orthorhombic OsB2: theory against experiment

### Resistivity at 300 K
| source | value | notes |
|---|---|---|
| PBEsol | 25.17 μΩ cm | calculated |
| r2SCAN | 25.61 μΩ cm | calculated |
| measured | 36 μΩ cm | orthorhombic, ceramic, 300 K, four-probe ac resistivity |

### Melting point
| source | value | notes |
|---|---|---|
| r2SCAN | 2131 K | calculated |
| measured | 2143 K | Os-B phase diagram study |
| measured | 2140 K | roughly |

### Volume
| source | value | notes |
|---|---|---|
| MACE-MPA-0 (machine-learned potential) | 8.975 Å³/atom | calculated |
| r²SCAN0 | 8.99 Å³/atom | calculated |
| TPSS | 9.155 Å³/atom | calculated |
| r2SCAN | 9.15 Å³/atom | calculated |
| HSE06 | 9.033 Å³/atom | calculated |
| vdW-DF2 | 9.72 Å³/atom | calculated |
| LDA | 8.9 Å³/atom | calculated |
| optPBE-vdW | 9.395 Å³/atom | calculated |
| PBE0 | 9.04 Å³/atom | calculated |
| rVV10 | 9.4 Å³/atom | calculated |
| PBEsol | 9.052 Å³/atom | calculated |
| revPBE+D3 | 8.96 Å³/atom | calculated |
| r²SCAN+D4 | 9.09 Å³/atom | calculated |
| PBE | 9.24 Å³/atom | calculated |
| measured | 9.14 Å³/atom | diffraction |
| measured | 9.18 Å³/atom | diffraction |